NbW2S6 [Cm, no. 8], ultrathin sheet, 2 layers | rVV10 | work function Φ: 5.93 eV
2H-TaS2, ultrathin sheet, 2 layers | MS2 | work function Φ: 6.09 eV; vs lab value: TaS2 (P63/mmc): work function 5.6 eV
Nb2Mn, (0001) film, about 11 Å thick ({111} on the underlying cubic axes), with Ti for the outermost Nb | DFT (PBE) | work function Φ: 3.16 eV
(010) MoMn surface [Cmmm, no. 65], 8.5 Å film | WC (remark: doubtful) | work function Φ: 4.35 eV
V3B2 [P4/mbm], (100) surface, 5.7 Å film | DFT (r2SCAN) | work function Φ: 4.07 eV
(11-20) ZrMoN2 surface [P-6m2, no. 187], 7.4 Å film | DFT (LDA) | work function Φ: 3.58 eV
beta-brass (CuZn), (110)-oriented surface, 8.2 Å film | PBE+D3(BJ) | work function Φ: 4.61 eV
(110) IrNiGeSi surface [Pmm2, no. 25], 6.8 Å film | DFT (r2SCAN) | work function Φ: 4.73 eV
(110) NbP surface [I41md, no. 109], 4.7 Å film | rev-vdW-DF2 | work function Φ: 4.90 eV
(0001) VGe2 surface [P6222, no. 180], 4.4 Å film | DFT (PBEsol) | work function Φ: 4.37 eV
MoGeSi [I4mm], (110) surface, 4.6 Å film | DFT (PBEsol) | work function Φ: 4.34 eV
Hg2PI [R3m, no. 160], ultrathin sheet, 3 layers | vdW-DF-cx (remark: doubtful) | work function Φ: 3.45 eV
CoNiB [Ima2], (010) surface, 7.4 Å film | DFT (PBEsol) | work function Φ: 4.42 eV
Th2Cu, slab cut parallel to the (101) plane, about 9 Å thick, with Ag for the outermost Cu | DFT (LDA) | work function Φ: 3.67 eV
LiZn, slab cut parallel to the (111) plane, about 14 Å thick | DFT (LDA) | work function Φ: 4.24 eV
(11-20) TiNbC2 surface [R-3m, no. 166], 9.3 Å film | DFT (LDA) | work function Φ: 4.22 eV
Ti3Te2SSe3, sheet | DFT (PBE) (remark: doubtful) | work function Φ: 4.94 eV
(110) FeB surface [I41/amd, no. 141], 6.2 Å film | DFT (r2SCAN) (remark: doubtful) | work function Φ: 5.19 eV; vs lab value: FeB (Pnma): work function 3.6 eV
Sc4InN5 [C2/m], (100) surface, 13.8 Å film | DFT (PBEsol) | work function Φ: 3.46 eV
Sn, slab cut parallel to the (110) plane, about 10 Å thick, with In for the outermost Sn | DFT (PBEsol) | work function Φ: 4.05 eV
(110) MnCoAl2 surface [P4/mmm, no. 123], 4.0 Å film | DFT (PBEsol) | work function Φ: 4.70 eV
(001) B1 HfC surface, 11.6 Å film | DFT (PBE) | work function Φ: 4.17 eV; vs lab value: HfC (Fm-3m): work function 4 eV
(010) MoPt2-type VPt2 surface [Immm, no. 71], 9.4 Å film | DFT (PBEsol) | work function Φ: 4.87 eV
(100) Pb3STe2 surface [I4/mmm, no. 139], 6.7 Å film | DFT (PBEsol) | work function Φ: 4.36 eV